Computed values

Task: estimate the HSE result for CdSr₂Sb₂ (100) in No. 36 (9.5 Å film).
Answer: computed lowest direct band-gap energy E_dir 1.047 eV

Q: What does HISS give for GaKPo₂ (101) in No. 140 (8.2 Å film)?
A: The computed lowest direct band-gap energy E_dir is 2.071 eV.

Q: What does HSE give for ordered Mg₀.₄Zn₀.₆Te (100) in No. 119 (8.8 Å film)?
A: The computed lowest direct band-gap energy E_dir is 2.817 eV.

Q: What does HSE give for the (11-20) surface of BaPtTe in P63/mmc (6.9 Å film)?
A: The computed lowest direct band-gap energy E_dir is 1.087 eV.

Q: What does GGA-PBEsol give for AlGa₄N₂As₃ (112̄0) in No. 160 (5.5 Å film)?
A: The computed lowest direct band-gap energy E_dir is 0.619 eV.

Task: estimate the HSEsol result for TiSc₄O₄Se₄ (110) in No. 12 (10.1 Å film).
Answer: computed lowest direct band-gap energy E_dir 1.323 eV

Task: estimate the r²SCAN result for ordered Cd₀.₈Hg₀.₂Se (100) in No. 119 (8.6 Å film).
Answer: computed lowest direct band-gap energy E_dir 1.469 eV

Q: What does HSE06+D3 give for a two-dimensional crystal of AlCuTe₂ in No. 6 (1 layer) (remark: doubtful)?
A: The computed lowest direct band-gap energy E_dir is 1.871 eV.
As measured, bulk AlCuTe2 (I-42d) has a band gap of 2.18 eV (single crystal, 80 K, absorption edge from transmission and reflection).

Task: estimate the HSEsol result for ordered Si₀.₅Sn₀.₅ (001) in No. 199 (7.1 Å film, hydrogen-capped).
Answer: computed lowest direct band-gap energy E_dir 0.887 eV

Task: estimate the HSE12s result for ordered Ge₀.₇₅Si₀.₂₅ (010) in No. 25 (19.5 Å film, hydrogen-capped).
Answer: computed lowest direct band-gap energy E_dir 0.910 eV

Task: estimate the HISS result for the (010) surface of Bi3AsS3 in P21/m (8.2 Å film).
Answer: computed lowest direct band-gap energy E_dir 1.131 eV

Q: What does HISS give for Cd₂Rb₂SSe₂ in No. 12?
A: The computed lowest direct band-gap energy E_dir is 2.639 eV.

Task: estimate the r²SCAN+D3(BJ) result for a two-dimensional crystal of Hf₃S₄SeTe in No. 8 (1 layer).
Answer: computed lowest direct band-gap energy E_dir 0.636 eV

Task: estimate the HSE result for the (11-20) surface of Ga4N3P in R3m (6.7 Å film).
Answer: computed lowest direct band-gap energy E_dir 1.797 eV

Task: estimate the HISS result for a (112̄0)-oriented film of ordered Mg₀.₂₅Zn₀.₇₅Te (about 11 Å thick).
Answer: computed lowest direct band-gap energy E_dir 3.317 eV

Q: What does HSE06+D3 give for MgCaSbI in No. 166?
A: The computed lowest direct band-gap energy E_dir is 2.737 eV and the directional harmonic mean hole mass ⟨1/mh*⟩⁻¹ is 0.420 m0.